Computed values

With GLLB-SC, we obtain for chalcopyrite MgGeAs2 (under an applied pressure of 2 GPa) a calculated energy band gap of 1.85 eV. With PET-OMat-S (machine-learned potential), we obtain for rhombohedral H4MnSb3NS6 (R3) a C44 of 2.54 GPa, a ν (Hill average) of 0.347, an isotropic aggregate VP of 2.712 km s⁻¹, a shear sound speed (polycrystalline) of 1.312 km s⁻¹ and a θD from the mean sound velocity of 162.4 K. With MACE-MPA-0 (machine-learned potential), we obtain for cubic TaMo2 (Fd-3m) (at the lattice parameters of TaV2) an isotropic aggregate VP of 6.822 km s⁻¹, a shear sound speed (polycrystalline) of 2.683 km s⁻¹ and a θD from the mean sound velocity of 366.0 K. Calculations on orthorhombic Ta6W5Nb (Immm) with DFT-HSE06 yield a ΔHf of -0.07 eV/atom. With DFT-PBEsol, we obtain for rhombohedral Mg3HgZn3S7 (R3m) an average electron effective mass of 0.18 m₀. Calculations on hexagonal Pd3Co (P63/mmc) (+1.5% biaxial strain in (0001), no Poisson relaxation) with MEAM (force field) yield a strain-induced change in total energy of 10.65 meV per atom and an average in-plane stress (tensile positive) of 7.917 GPa. Calculations on BiGa2FeO6 (R3) with DFT-r2SCAN (remark: not the ground state) yield a θD from the mean sound velocity of 458.4 K. With r2SCAN+D3(BJ)-ATM, we obtain for 2H-TaS2 an atomic volume of 19.5 Å3/atom. When TaS2 (P63/mmc) is measured, the volume is 19.18 Å³/atom (diffraction). Calculations on orthorhombic In4GaAs3Sb2 (Imm2) with DFT-PBEsol yield a ΔHf of -0.02 eV/atom. Calculations on L12 VPt3 with DFT-r2SCAN yield an atomic volume of 14.8 Å3/atom. Experiment gives it a volume of 14.49 Å³/atom (diffraction). With PET-OMat-S (machine-learned potential), we obtain for tetragonal Mo2Ni (I4/mcm) a bulk modulus B of 228 GPa. With DFT-r2SCAN, we obtain for Y3GaO6 (Cmc21) (+2% biaxial strain in the (001) plane, other dimensions held) a calculated energy band gap of 4.13 eV. Experiment gives unstrained Y3GaO6 (Cmc21) a band gap of 5.49 eV (powder, UV-visible absorption). With DFT-PBEsol, we obtain for AuFeClBr3 (P1) a largest atomic spin magnetic moment of 3.578 μB. Calculations on tetragonal ZrS (P4/nmm) (under biaxial strain of -1.5% in the (110) plane) with vdW-DF3-opt2 yield a calculated energy band gap of 0.00 eV. Experimentally, unstrained ZrS (NaCl type, Fm-3m) has a band gap of 0 eV (a metal, no gap). Calculations on orthorhombic HfRuGe (Ima2) with PET-OMat-S (machine-learned potential) yield a shear modulus (VRH average) of 90.83 GPa, an E_Hill of 233.6 GPa, a ΔE (vs. P-62m phase) of -14.42 meV per atom, a ν (Hill average) of 0.286, an isotropic aggregate VP of 5.048 km s⁻¹ and a shear sound speed (polycrystalline) of 2.765 km s⁻¹. Calculations on tetragonal In2Cu2Sn3 (I4/mmm) (at the lattice parameters of In2Au2Sn3) with DFT-HSE06 yield a calculated energy band gap of 0.00 eV. Calculations on 4H-Ag (P63/mmc) (+1% uniaxial strain along [11-20]) with MEAM (force field) yield a strain-induced change in total energy of 0.469 meV per atom and a uniaxial stress σ (positive in tension) of 0.866 GPa. Calculations on tetragonal Ce2CuO4 (I4/mmm) with PBEsol+SOC yield a magnetic moment of 0.18 μB per atom. Calculations on Zr5WZn2 (I4/mmm) (-3% biaxial strain in the (110) plane) with r2SCAN+SOC yield a density of states within about 0.2 eV of the Fermi energy of 1.050 states/eV per atom, a strain-induced change in total energy of 3.537 meV per atom and an average in-plane stress (tensile positive) of -1.038 GPa. Calculations on tetragonal YbFe2Ge2 (I4/mmm) (↑↓↑↓ spin stacking of (001) planes) with DFT-r2SCAN yield an atomic volume of 16.5 Å3/atom. Calculations on tetragonal La2MnFe3As4 (P-4m2) with SevenNet-0 (machine-learned potential) (remark: not the ground state) yield a ΔHf of -0.63 eV/atom. Calculations on trigonal Zn3PrBi2 (P-3m1) (under biaxial strain of +1.2% in the (0001) plane) with DFT-HSE06 yield a calculated energy band gap of 0.00 eV. Calculations on orthorhombic SiN (Pnnm) with DFT-r2SCAN yield a shear modulus (VRH average) of 93.99 GPa, an E_Hill of 238.0 GPa, a ν (Hill average) of 0.266, an isotropic aggregate VP of 10.25 km s⁻¹ and a shear sound speed (polycrystalline) of 5.787 km s⁻¹. Calculations on Ta2MnIn (P4/mmm) with SCAN yield a density of states within about 0.2 eV of the Fermi energy of 0.558 states/eV per atom.